Calculated properties

Calculations on the (110) surface of PtAg3Zn4 in P4/mmm (6.1 Å film) with DFT (r2SCAN) yield an average nearest-neighbor distance ⟨dNN⟩ of 2.648 Å, a film thickness measured between the outermost atomic centers of 4.656 Å and a shortest interatomic distance d_min of 2.537 Å. With PET-OMat-S (machine-learned potential), we obtain for Ba3CaSr4Cd8 in R3m (remark: doubtful: it relaxed to a cell whose proportions differ from the given one's by over 8%) a V/N of 40 Å³/atom. Calculations on face-centered cubic gold with DFT (PBEsol) yield a Poisson's ratio (Hill) of 0.435, a polycrystalline longitudinal sound velocity of 3.272 km/s, a vt (polycrystal) of 1.109 km/s and a Debye temperature from elastic wave velocities of 146.0 K. In experiments on it, the Poisson's ratio is 0.42 (fcc), the longitudinal speed of sound is 3240 m/s (293 K, hard-drawn), the transverse speed of sound is 1200 m/s (293 K, hard-drawn) and the Debye temperature is 165 K (compiled low-temperature limit). With r2SCAN+rVV10+SOC, we obtain for the (001) surface of Rb2CaBr4 in C2/m (8.1 Å film) an E_vac − E_CBM of 1.2 eV. With hybrid DFT (HSE06), we obtain for Au substituting for Hg (site 3 of 5) in CdHg5Te6 in P1 (1 in 10) a calculated E_gap (HOMO-LUMO) of 0.000 eV. Calculations on a neutral Vac_{S} center (site 5 of 5) in Cd5ZnS5Te in Cm, No. 8 (36-atom cell) with GW (G₀W₀@r2SCAN) yield a calculated maximum gap around the Fermi energy of 1.745 eV and a calculated E_gap (HOMO-LUMO) of 1.745 eV. With SOGGA, we obtain for TiNbCo2Cu in Pmc2_1, No. 26 (remark: doubtful: the cell and its end members may not have kept one structure) a ΔE_mix vs. P4/mbm Ti2Co2Cu and P4/mbm Nb2Co2Cu of 4.773 meV/atom. Calculations on HfPd4Al3 in R-3m, No. 166 with PET-OMAD-S (machine-learned potential) yield a K0 of 156 GPa. Calculations on a S_{Te} center in Ni2AgTe3 in P-3m1, No. 164 (1 in 18) with DFT (r2SCAN) yield a lattice parameter a of 7.580 Å, a c-axis length of 5.293 Å, a mean distance between the dopant and its 3 nearest neighbours of 2.215 Å and a relative change in volume per atom of -1.192 %. With hybrid DFT (HSE06), we obtain for a C_{N} center (next to 1 Si) in HfGe4SiN8 in R3m, No. 160 (1 in 32) (remark: doubtful: it includes the strain energy of another functional's geometry) a ΔE_sub of 3.3 eV. With r2SCAN+SOC, we obtain for a Cl_{Te} center in Pd7SnP2Te2 in I4/mmm, No. 139 (1 in 4) (remark: doubtful: the average over energy may be far from the value at the Fermi level itself, and can even change the other way) a density of states within about 0.4 eV of the Fermi energy of 0.384 states/eV per atom. Calculations on a (11-20) slab of Mg2LaZn2Sn2 in R-3m, No. 166 (11.7 Å film) with DFT (PBEsol) yield a vacuum work function of 3.8 eV. Calculations on a (010) surface slab of TaPd6Cu5 (about 12 Å thick ({110} on the underlying tetragonal axes)) with DFT (LDA) yield a density of states within about 0.2 eV of the Fermi energy of 0.327 states/eV per atom. Calculations on a (100) slab of La3Pd2Si2N3 in I4/mmm, No. 139 (3.9 Å film) with DFT (PBEsol) yield a calculated lowest direct band-gap energy E_dir of 0.239 eV. With hybrid DFT (HSE06), we obtain for Ti12O23Cl in Fmm2, No. 42 a calculated maximum gap around the Fermi energy of 2.721 eV and a calculated E_gap (HOMO-LUMO) of 0.000 eV. Calculations on a (101) slab of scandium monogermanide in I4_1/amd, No. 141 (7.6 Å film) with AM05 yield a density of states within about 0.2 eV of the Fermi energy of 0.643 states/eV per atom.